First-principles data

formula  symmetry  system  theory  result
KTa2RuTe3  P21/m  -  vdW-DF3-opt2  formation energy -0.5 eV atom⁻¹
Sc4TiN4  I4/m  -  r2SCAN meta-GGA  electrical resistivity of a square nanowire 8 nm wide at 300 K (r2SCAN, with any SOC correction) 50.3 micro-ohm cm; electron transport relaxation time τtr at 300 K (Drude model, r2SCAN, incl. any SOC correction) 16.4 fs; ρph(77 K) from Ziman's formula (r2SCAN, with any SOC correction) 1.21 micro-ohm cm; Drude plasma frequency from r2SCAN, SOC-corrected where applicable 3.12 eV; phonon-limited temperature coefficient of resistivity α (300 K) 0.494 % per K; ratio of worst-direction to best-direction resistivity in r2SCAN, after any SOC correction 1.76
Ni2In3SnO8  C2/m  -  r2SCAN meta-GGA  average volume per atom 13 Å3/atom
Tl3TeO6  R3  -  r2SCAN meta-GGA  density ρ 8.52 g/cm³; signed distance to the hull of all other phases (positive above) 111 meV per atom; cohesive energy 3.40 eV atom⁻¹
CuCo3O6(011) surface  C2/m  -  r2SCAN meta-GGA  E_vac − EF 6.5 eV
KMgAlAs2  P2/m  temperature: 300  Boltzmann equation in r2SCAN  average κL at 300 K (BTE, r2SCAN) 4.70 W/mK; lattice thermal conductivity along the least conductive direction at 300 K (r2SCAN) 2.02 W/mK; maximum-to-minimum directional phonon thermal conductivity ratio at 300 K from the r²SCAN functional 3.4; mode-averaged phonon linewidth normalized by frequency at 300 K with the r2SCAN meta-GGA 1.1 %; relative coherence contribution to the lattice thermal conductivity at 300 K (BTE, r2SCAN) 2.51 %
V2CoNi4  C2/m  -  r2SCAN meta-GGA  density ρ 8.49 g/cm³; signed distance to the hull of all other phases (positive above) 23 meV per atom; cohesive energy 4.85 eV atom⁻¹; total DOS at the Fermi energy 0.51 per eV per atom
HgMo3Se6  P-3m1  -  r2SCAN+rVV10  shear modulus G 28 GPa; Young's modulus 70 GPa
Al2TeO6(11-22) surface  P-31m  -  r2SCAN meta-GGA  E_surf 1.8 J/m²
LiMgTa2O4F  P-6c2  pH: 7  a Pourbaix diagram (r2SCAN, with tabulated energies of ions and oxides)  ΔG_pbx (pH 7, 0 V) 0.48 eV atom⁻¹; fraction of atoms, not counting oxygen and hydrogen, that pass into solution or the gas phase at pH 7 and a potential of 0 V 60 %; volume of O-bearing solid corrosion products normalized to the volume of material consumed (pH 7, 0 V) 0.9
LiZnTiVN4  Pc  -  r2SCAN meta-GGA  density ρ 4.59 g/cm³; signed distance to the hull of all other phases (positive above) 115 meV per atom; cohesive energy 4.91 eV atom⁻¹
Fe2Al3Te2  P2/m  double counting: fixed, bands: r2scan, kelvin: 600, wavelength: 5000  r2SCAN+DMFT at 600 K with no U on the anions and a fixed double counting, paramagnetic, from the conductivity under 0.5 eV  DMFT plasma frequency from the optical conductivity below 0.5 eV 2.36 eV